DFT results

AgAlS2 [R-3m] / PBEsol+U / volume 19.3 Å³ per atom; vs experimental value: AgAlS2 (P3m1): volume 18.14 Å³/atom (diffraction)